Computed values

Formula; Symmetry; Case; Functional; Remark; Result; expt.
K4MgP14; C2/c; ISPIN = 1; DFT-r2SCAN; -; theoretical band gap 2.28 eV; -
Sc3Ru3RhSn (01-12) surface; R-3m; -; DFT-r2SCAN; -; work function 3.97 eV; -
Cr16O23; C2; -; r2SCAN+U; -; "shear modulus 113 GPa; Young's modulus 289 GPa"; -
MgHgSi2As4; I-4; -; strained cells' stresses (r2SCAN); -; longitudinal modulus, as AMSET was given it 112 GPa; -
LiGaGe6; P61; -; r2SCAN+rVV10; -; volume 21.9 Å³/atom; -
Y8Cu7MgO20; P1; -; harmonic phonons (r2SCAN+U, with PBEsol+U's Born charges); -; "lowest optical phonon at Γ (negative if imaginary) by r2SCAN+U 69 cm⁻¹; mean phonon frequency by r2SCAN+U 319 cm⁻¹; zero-point energy by r2SCAN+U 59.4 meV per atom; top of the phonon spectrum by r2SCAN+U 649 cm⁻¹; root-mean-square displacement of Mg along one axis at 0 K by r2SCAN+U 0.0504 Å; mean force constant of Mg by r2SCAN+U 175 N/m"; -
Cs4RbSiBiAs2 (101) surface; P21/m; -; DFT-r2SCAN; -; surface energy 0.16 J/m2; -
PtGeSe; P213; (210) surface; r2SCAN+rVV10; -; surface energy 1.53 J/m2; -
Fe10Co3Si11 (0001) surface; P3; -; DFT-r2SCAN; -; surface energy 2.28 J/m2; -
Pb6SiO8; P31c; -; DFT-r2SCAN; -; "density 7.63 g/cm³; energy above competing phases 10 meV/atom; cohesive energy 4.57 eV/atom"; -
Mn2V3F10; C2/m; temperature: 300; Boltzmann equation in r2SCAN+U; without scattering by spins; "mean lattice thermal conductivity at 300 K by the Boltzmann equation in r2SCAN+U 5.65 W/(m K); lattice thermal conductivity in r2SCAN+U at 300 K in the worst direction 3.25 W/(m K); ratio of the lattice thermal conductivity in r2SCAN+U at 300 K in the best direction to that in the worst 2.7"; -
YRuBe2B2; Pbam; -; DFT-r2SCAN; the magnetic order is undecided; magnetic moment 0.00 μB/atom; -
ZnMoO4; C2/m; -; DFT-r2SCAN; -; bulk modulus 135 GPa; -
Ta4Be2C5; P-3m1; -; DFT-r2SCAN; -; volume 10.0 Å³/atom; -
HfSnO4; Pmn21; -; DD-RSH-CAM with spin-orbit coupling; -; theoretical excess of the least direct gap over the band gap by DD-RSH-CAM 0.00 eV; -
RbBePO4 (110) surface; Pna21; -; DFT-r2SCAN; -; surface energy 0.55 J/m2; -
NaLuF4; P-3; temperature: 300; DFT-r2SCAN; -; lattice thermal conductivity along c at 300 K by the Boltzmann equation in r2SCAN 2.26 W/(m K); -
chalcopyrite-type ZnSiP2; -; temperature: 300, grain: 20, mass of: Zn, mass: 28.0; Boltzmann equation in r2SCAN, with Zn's mass set to 28; -; "mean lattice thermal conductivity at 300 K by the Boltzmann equation in r2SCAN, with one element's mass changed 48.94 W/(m K); lattice thermal conductivity in its best direction at 300 K by the Boltzmann equation in r2SCAN, with one element's mass changed 50.06 W/(m K); lattice thermal conductivity in its worst direction at 300 K by the Boltzmann equation in r2SCAN, with one element's mass changed 48.38 W/(m K); ratio of the best direction's lattice thermal conductivity to the worst's at 300 K by the Boltzmann equation in r2SCAN, with one element's mass changed 1.03; mean lattice thermal conductivity with one isotope of each element at 300 K by the Boltzmann equation in r2SCAN, with one element's mass changed 50.58 W/(m K); mean width of the phonons, as a share of their frequency, at 300 K by the Boltzmann equation in r2SCAN, with one element's mass changed 0.45 %"; -
ordered Sr0.25Ca0.75Sb; P-62m; -; Meep, on r2SCAN; -; "wire-grid extinction ratio at 365 nm 22.0 dB; wire-grid transmittance at 365 nm 68 %"; -
BeCo2O4; Pnma; -; r2SCAN+U+rVV10; -; bulk modulus 258 GPa; -
Ru2TiGe; P4/mmm; -; Boltzmann equation in r2SCAN; "without scattering by electrons; metallic, and in good metals electrons carry most of the heat; the lattice part leaves out scattering by electrons, so may be too high"; "ratio of the best direction's lattice thermal conductivity to the worst's at 300 K by the Boltzmann equation in r2SCAN 1.43; lattice thermal conductivity in its worst direction at 300 K by the Boltzmann equation in r2SCAN 12.75 W/(m K); mean lattice thermal conductivity in r2SCAN at 300 K 16.4 W/(m K)"; Ru2TiGe (Fm-3m): thermal conductivity = 11.2 W/(m K) (polycrystal, 300 K, less the electrons' part, PPMS thermal transport)
AgSe; R-3m; -; r2SCAN+D4; -; "density 6.26 g/cm³; energy above competing phases 124 meV/atom; states at Fermi level 0.35 per eV per atom"; -
Ca2PtZn2P3; P63/mmc; -; DFT-r2SCAN; -; ratio of the middle to the lowest plasma frequency 13.5; -
MgBe3S4; Pmn21; -; r2SCAN+rVV10; -; volume 16.2 Å³/atom; -